DFT results

## MgZnAl (space group I4mm)
DFT (PBEsol) results
directionally averaged resistivity–mean free path product: 8.098 10⁻¹⁶ Ω m²
bulk resistivity × MFP, basal plane: 8.048 10⁻¹⁶ Ω m²
ρλ figure of merit for c-axis transport: 8.201 10⁻¹⁶ Ω m²
Poisson's ratio νH in the Hill approximation: 0.305
isotropic aggregate VP: 5.197 km/s
vt (polycrystal): 2.751 km/s

## Au2HgGeTe4 (space group I-42m), +1% uniaxial deformation along [100], cell otherwise fixed
DFT (r2SCAN) results
mean distance to the closest neighbouring atom: 2.709 Å
d_min(Te–first shell): 2.664 Å
maximum first-shell bond length around tellurium: 2.893 Å

## ceria (CeO2) (space group Fm-3m), +1% biaxial strain in the (001) plane
LAK results
calculated minimum direct band gap: 2.167 eV
observed: unstrained CeO2 (cubic fluorite, Fm-3m): smallest direct gap = 3.27 eV (powder, UV-vis absorption)

## La2GaZn2Ge (space group P-6m2)
DFT (PBEsol) results
mean density of states in a window of roughly ±0.2 eV centred on EF: 1.012 states/eV per atom
VRH shear modulus G: 41.05 GPa
Young's modulus (Voigt–Reuss–Hill average): 103.2 GPa
c11: 139.4 GPa
c12: 49.96 GPa
c13: 49.12 GPa

## TiNiGe (space group Pnma)
SOGGA results
formation enthalpy: -0.78 eV per atom

## Cs2OsO2F4 (space group C2/m)
DFT (r2SCAN) results
remark: without LO-TO splitting
ω_max(Γ): 948 cm⁻¹

## RuPtAl2 (space group Pmmm)
DFT (r2SCAN) results
mean atomic volume: 13.7 Å^3/atom

## ordered Ta0.5Nb0.5Zn (space group P4/mmm)
TPSS results
remark: doubtful
⟨vF⟩: 5.691 10⁵ m/s